When C (diamond, Fd-3m) is measured, the band gap is 5.3 eV (0 K). According to MS2, 4H diamond (C) has a calculated band-gap energy of 5.13 eV.
At the GGA-PBEsol level, magnesium cadmium zinc telluride (MgCdZn2Te4) in Pm shows an atomic volume of 30.6 A^3/atom.
According to rSCAN, zinc germanide (Zn3Ge2) in P4/mbm (at p = 4 GPa) has a mean density of states in a window of roughly ±0.2 eV centred on EF of 0.349 states/eV per atom.
At the GGA-PBEsol level, the Ag-Cu-Sn compound Ag3Cu3Sn2 in Pm (biaxially strained by -3% in the (001) plane) shows an a of 4.705 Å, a b-axis lattice constant of 4.355 Å, a c-axis lattice parameter of 6.193 Å, a density ρ of 9.838 g/cm^3, a mean nearest-neighbor separation of 2.694 Å and a distance from copper to the closest atom in its first coordination shell of 2.661 Å.
According to GGA-PBE, hafnium vanadium tungsten silicide (HfVW2Si4) in Pmm2 has a calculated band-gap energy of 0.00 eV.
At the GGA-PBEsol level, vanadium tungsten silicide (VWSi4) in C2/m (uniaxially strained by +2% along [010]) shows a mean density of states in a window of roughly ±0.2 eV centred on EF of 0.326 states/eV per atom, a strain energy of 3.893 meV per atom and a stress along the uniaxial loading direction (positive for tension) of 4.870 GPa.
In experiments on unstrained TiO2 (P42/mnm), the volume is 10.39 Å³/atom (diffraction). At the Buckingham (force field) level, rutile (TiO2) (uniaxially strained by +2.4% along [001]) shows an atomic volume of 10.2 A^3/atom.
At the PET-MAD-S 1.6 (machine-learned potential) level, PbSnS2 in Cm (-1.5% biaxial strain in the (010) plane) shows a strain energy of 2.808 meV per atom and an average in-plane stress (tensile positive) of -1.228 GPa.
According to DFT-LDA, titanium molybdenum carbide (TiMoC2) in R-3m (remark: doubtful: it includes the strain energy of another functional's geometry) has a ΔHf of -0.53 eV/atom.
According to GGA-PBEsol, α-Ta5Si3 in I4/mcm has a mean density of states in a window of roughly ±0.4 eV centred on EF of 0.366 states/eV per atom.
According to PET-MAD-S 1.6 (machine-learned potential), NbMoN2 in P-3m1 (-1.5% biaxial strain in the (0001) plane) has an atomic volume of 10.2 A^3/atom.
Experimentally, unstrained BaSnO3 (perovskite type, Pm-3m) has a density of 7.232 g/cm³ (X-ray cell volume). According to GGA-PBE, cubic BaSnO3 in Pm-3m (+2.4% biaxial strain in the (110) plane) has a density ρ of 6.708 g/cm^3, a mean nearest-neighbor separation of 2.269 Å, a distance from tin to the closest atom in its first coordination shell of 2.099 Å, a maximum first-shell Sn–neighbour separation r_max of 2.137 Å and a strain along the (110) plane normal of -1.329 %.
As measured, unstrained BN (zincblende, F-43m) has a band gap of 6.4 eV (300 K, indirect). At the GW (G0W0@PBE) level, BN in F-43m (-1.2% uniaxial strain along [110]) shows a calculated band-gap energy of 6.00 eV.
At the r²SCAN level, Ge3Si3N8 in Pm (biaxially strained by +1.5% in the (001) plane) shows an a of 7.926 Å, a b-axis lattice constant of 3.038 Å, a c-axis lattice parameter of 7.804 Å, a density ρ of 4.250 g/cm^3, a mean nearest-neighbor separation of 1.774 Å and a distance from silicon to the closest atom in its first coordination shell of 1.729 Å.
According to GGA-PBE, CuZnSSe in P3m1 (-1% biaxial strain in the (10-10) plane) has a calculated band-gap energy of 0.00 eV.
According to DFT-LDA, a sheet of Sb2Ge3O9 (+0.5% uniaxial strain in its plane, at right angles to a shortest lattice vector) has an IP of 6.63 eV.